Crystal  Space group  Case  Theory  Remark  Atomic volume [Å³/atom]  experiment
LaGa2  P6/mmm  +2% uniaxial strain parallel to [1-100]  r²SCAN  -  24.2  unstrained LaGa2 (P6/mmm): volume 23.72 Å³/atom (293 K, diffraction)
YCu4Ga  Cmmm  -  r²SCAN  -  15.0  -
La2Ir4GeSi3  P-4m2  (001) biaxial strain, ε = -2.4%  r²SCAN  -  17.4  -
Pt8SeS7  P1  +1.6% uniaxial strain parallel to [010]  GGA-PBEsol  -  17.2  -
RbBe4P3  R-3m  -  MACE-MPA-0 (machine-learned potential)  -  16.1  -
C4H2N4S4  C2/c  P = 1.5 GPa  r2SCAN+D3(BJ)  -  13.1  C4H2N4S4 (C2/c) at ambient pressure: volume 15.05 Å³/atom (291 K, diffraction)
UAl3  Pm-3m  +0.75% uniaxial strain along [001]  TM  not the ground state  19.0  unstrained UAl3 (Pm-3m): volume 19.23 Å³/atom (diffraction)
Ba5Al6  P-6m2  -  SCAN+rVV10  -  32.0  -
BaCa3Sn2Sb4  C2  -  GGA-PBEsol  -  30.1  -
InGa7Te2Se6  P3m1  at 4 GPa  rev-vdW-DF2  -  24.3  -
SnSe2  R-3m  -  r2SCAN+D3(BJ)  -  26.7  SnSe2 (P-3m1): volume 25.74 Å³/atom (diffraction)
rock-salt PbSe  Fm-3m  at 2 GPa  B3PW91  -  28.6  PbSe (Fm-3m) at ambient pressure: volume 28.45 Å³/atom (120 K, diffraction)
AgCu8  I4/mmm  -  MACE-MPA-0 (machine-learned potential)  -  12.7  -
C4H3BrN2  P21/c  -  r2SCAN+D4  -  12.3  volume 12.61 Å³/atom (193 K, diffraction)
Sr2FeNbO6  C2/m  -1.2% uniaxial strain along [010]  HISS  not the ground state  12.2  -
C40 CrSi2  P6_222  (0001) biaxial strain, ε = -1.5%  r²SCAN  -  11.3  unstrained CrSi2 (P6422): volume 12.02 Å³/atom (diffraction)